La3Pd2Pt2Ga4 (Immm) by PET-MAD-S 1.6 (machine-learned potential) -> formation energy from the elements -1.00 eV/atom
TiNiSi-type LaPdSn(001) surface, 7.9 Å thick layer by optB88-vdW -> average DOS within approximately ±0.2 eV of the Fermi level 0.731 states/eV per atom
titanium vanadium nickel silicide (TiV₂NiSi₂) (R3̄m), (112̄0) slab, 5.5 Å thick layer by r2SCAN (remark: doubtful) -> vacuum work function 4.19 eV
Ti2V8GeSi5 (P1), neutral H interstitial, 32-atom cell by BEEF-vdW -> average DOS within approximately ±0.4 eV of the Fermi level 0.783 states/eV per atom
intermetallic Ni₃AgCu₄ (Pmm2) by r2SCAN -> K0 169 GPa
Fe2Al (I41/amd), (110) surface, 5.0 Å film by r2SCAN+rVV10 -> vacuum work function 4.19 eV
intermetallic Co₂PtNi₂ (I4/mmm) by HSE03 -> computed VBM–CBM gap 0.00 eV
intermetallic TaRh₆Pt₅ (Cmmm), neutral V_Rh (next to 7 Pt, 4 Rh and 1 Ta), supercell of 36 atoms by r2SCAN -> average outward displacement of the defect's nearest neighbors -0.029 Å, largest displacement magnitude among host-lattice atoms 0.077 Å
yttrium vanadium oxide (YVO₄) (I4₁/amd), Ir_V, 25% Ir doping by r2SCAN (remark: doubtful) -> computed maximum gap around the Fermi energy 1.476 eV [experiment: undoped YVO4 (zircon, I41/amd): band gap 3.8 eV (single crystal, optical absorption and reflectance)]
ytterbium platinum germanide (YbPtGe) (Pnma), (001) slab, 3.7 Å thick layer by r2SCAN -> average nearest-neighbor distance 2.667 Å, geometric slab thickness excluding atomic radii 2.434 Å, shortest interatomic distance 2.501 Å
intermetallic NbPtCu(112̄0) surface (P6̄m2), 4.3 Å thick layer by BEEF-vdW (remark: doubtful: it includes the strain energy of another functional's geometry) -> surface formation energy 1.85 J/m²
intermetallic TiRuCoAl (F4̄3m) by PBEsol -> vL (polycrystal) 7.102 km/s, transverse wave speed cT in a polycrystalline solid 4.060 km/s, Debye temperature ΘD from the average sound velocity 574.3 K
intermetallic Ru₅Ni₅IrCo (Imm2) by r2SCAN -> average DOS within approximately ±0.4 eV of the Fermi level 1.134 states/eV per atom, spin polarisation of the electronic states near the Fermi level -4.93 %, max. atomic spin moment ms 2.017 μ_B, mixing energy relative to Ru₅Ir₆Co and Ru₅Ni₆Co in the Immm structure -2.056 meV/atom
Co₂Ge₂Ni₂Pd₂Si (Pm) by r2SCAN (remark: doubtful) -> a 6.101 Å, unit-cell edge length c 6.124 Å
intermetallic YNi₂Ga (P6₃/mmc) by PBEsol -> mean atomic volume 15.9 Å³/atom
intermetallic Ag₆Cu(112̄0) surface (R3̄m), 4.3 Å thick layer by HISS -> vacuum work function 4.24 eV